colquiriite LiCAF by GGA-PBE → volume 12.1 A^3/atom [expt.: volume = 11.63 Å³/atom (diffraction)]
WZrN2 (P63/mmc), on the lattice of WMoN2 by GGA-PBE → electronic DOS in a window of about ±0.2 eV centered on the Fermi energy 0.450 states/eV per atom
SnMoS4 (P2/m) by vdW-DF → ΔHf -0.55 eV/atom
Na4ZrCO6 (C2) by PBE0@PBE → calculated bandgap 5.81 eV
ordered Mg0.5Cd0.25Zn0.25S (Pm, No. 6) by MACE-MPA-0 (machine-learned potential) → lowest optical-branch frequency at the BZ center (negative for an imaginary mode) 52.76 1/cm
ordered Ge0.2Si0.8 (R3m, No. 160), +3% [11-20] uniaxial strain by GGA-PBEsol → elastic strain energy 8.416 meV atom⁻¹, uniaxial stress (tension positive) 4.316 GPa
Mg3SSe2 (I-4m2) by MACE-MPA-0 (machine-learned potential) → volume 25.9 A^3/atom
ZrWC2 (P-6m2, No. 187), +2.4% [1-100] uniaxial strain by revPBE → electronic DOS in a window of about ±0.2 eV centered on the Fermi energy 0.627 states/eV per atom, average band velocity magnitude at EF 3.044 10⁵ m/s
NaBiS2 (sodium bismuth sulfide) (R-3m, No. 166) by GGA-PBE → ΔHf -0.76 eV/atom
Pb3Si (P3m1, No. 156) by GGA-PBEsol → C33 49.67 GPa, C44 6.34 GPa
InLiO (P4222, No. 93) by GGA-PBE → electronic DOS in a window of about ±0.4 eV centered on the Fermi energy 0.301 states/eV per atom
ordered In0.5Al0.25Ga0.25P0.25As0.75 (R3m, No. 160) by MACE-MPA-0 (machine-learned potential) → ΔHf -0.30 eV/atom
CuSbOS (R3m, No. 160), pressure: 8 GPa by GGA-PBE (remark: without LO-TO splitting) → highest optical phonon frequency at Γ 326 1/cm
ordered Ta0.25Nb0.75Se2 (P2/m, No. 10), (100) plane strained biaxially by +1.5%, remaining dimensions unchanged by GFN1-xTB (tight binding) → electronic DOS in a window of about ±0.4 eV centered on the Fermi energy 1.292 states/eV per atom, elastic strain energy 4.678 meV atom⁻¹, mean biaxial stress (tension positive) 2.312 GPa
Ga2TeSe (R3m), +2% biaxial strain in the (0001) plane by PBE+D3(BJ) (remark: without LO-TO splitting) → highest optical phonon frequency at Γ 280 1/cm
MnMoS3 (P21/m, No. 11), same cell size and shape as TiMoS3 by DFT-LDA → electronic DOS in a window of about ±0.2 eV centered on the Fermi energy 0.541 states/eV per atom, spin polarisation of the electronic states near the Fermi level -12.10 %, maximum spin magnetic moment on a single atom 2.257 μ_B
ordered In0.5Ga0.5N (R3m, No. 160) by r²SCAN (remark: without LO-TO splitting) → highest optical phonon frequency at Γ 663 1/cm
MgZnPF (P-6m2, No. 187) by PET-MAD-S 1.6+D3(BJ) (machine-learned potential) → volume 16.9 A^3/atom
high quartz (silica), (0001) plane strained biaxially by +4.5%, remaining dimensions unchanged by non-SCC DFTB (tight binding) → elastic strain energy 48.15 meV atom⁻¹, mean biaxial stress (tension positive) 12.36 GPa
ScGaAs2O8 (P-4, No. 81) by r²SCAN → calculated bandgap 4.82 eV
InAl2N3 (Immm) by r²SCAN → electron effective mass m* 0.36 mₑ
WMoTe4, sheet by GGA-PBE → electron effective mass m* 0.43 mₑ
Zr2TiTaSi8 (P2, No. 3), +3.38% shear deformation between [100] and [010] by GGA-PBE → electronic DOS in a window of about ±0.4 eV centered on the Fermi energy 0.260 states/eV per atom
GaAlNP (Cm, No. 8), (001) plane strained biaxially by +1.6%, remaining dimensions unchanged by GGA-PBEsol → elastic strain energy 6.277 meV atom⁻¹, mean biaxial stress (tension positive) 4.138 GPa
ordered ZnTe0.25Se0.25S0.5 (Cm, No. 8) by revPBE → electron effective mass m* 0.13 mₑ
VZr (Pm-3m, No. 221) by GGA-PBEsol (remark: not the ground state) → volume 17.8 A^3/atom
TiS2 (titanium disulfide), 2D sheet by r²SCAN → average nearest-neighbor distance ⟨dNN⟩ 2.424 Å, vertical distance between the top and bottom atoms 2.803 Å, a 3.425 Å, mean distance between the sulfur site and the 3 closest atoms 2.424 Å
ordered Mg0.25Cd0.375Hg0.375O (Pm, No. 6) by SevenNet-l3i5 (machine-learned potential) → lowest optical-branch frequency at the BZ center (negative for an imaginary mode) 16.41 1/cm
B2NP (P-3m1, No. 164) by GGA-PBEsol → electronic DOS in a window of about ±0.2 eV centered on the Fermi energy 0.285 states/eV per atom, average band velocity magnitude at EF 9.759 10⁵ m/s
ordered NbW0.5Mo0.5S4 (Cm, No. 8), -1.5% [001] uniaxial strain by PBE+D3(BJ) → distance from sulfur to the furthest atom in its first coordination sphere 2.454 Å, ⟨ε⊥⟩ 0.236 %
SbIn3O6 (R3, No. 146) by SevenNet-0 (machine-learned potential) → ΔHf -1.47 eV/atom
SnSi2 (Fm-3m, No. 225) by GGA-PBEsol → electronic DOS in a window of about ±0.2 eV centered on the Fermi energy 0.595 states/eV per atom, average band velocity magnitude at EF 10.92 10⁵ m/s, energy difference ΔE with respect to the P-3m1 phase 509.9 meV atom⁻¹